Formula, Symmetry, System, Theory, Result, measured
wurtzite beryllium telluride, "P6_3mc, hexagonal", -1.2% equibiaxial strain in (0001), HSE06, theoretical lowest direct bandgap 3.700 eV, unstrained BeTe (F-43m): smallest direct gap = 4.1 eV (298 K)
Mo2RhCu, "P4/mmm, tetragonal", -, LDA, DOS near EF (about ±0.2 eV) 1.039 states/eV per atom; mean carrier speed at the Fermi energy 3.584 10⁵ m/s, -
CsK2CeCl6, "R3, rhombohedral", -, PBEsol, mass density 2.588 g/cm^3; mean distance to the closest neighbouring atom 2.875 angstrom; a 7.809 angstrom; unit cell dimension c 20.55 angstrom; mean distance d_avg of the 6 nearest atoms from the K site 3.139 angstrom, -
ZnCd2Te3, Cmc21, -, PBEsol, average electron effective mass 0.07 m_0, -
SrLa2SnO6, "R-3, rhombohedral", -, LDA, hole effective mass mh* harmonically averaged over directions 1.196 m_0, -
antifluorite Na2Se, Fm-3m, -, TPSS, mean atomic volume 26.7 Å³/atom, volume = 26.31 Å³/atom (diffraction)
Ba3CaAu, "Pm-3m, cubic", -, rSCAN, DOS near EF (about ±0.2 eV) 0.968 states/eV per atom, -
Li2CaSiS4, "I-42m, tetragonal", -, r2SCAN, "lowest optical phonon frequency at Γ (imaginary shown as negative) 130.0 1/cm; average high-frequency dielectric constant 4.519; n_avg (long-wavelength limit, mean over directions) 2.126; optical birefringence (extraordinary minus ordinary) -0.004", -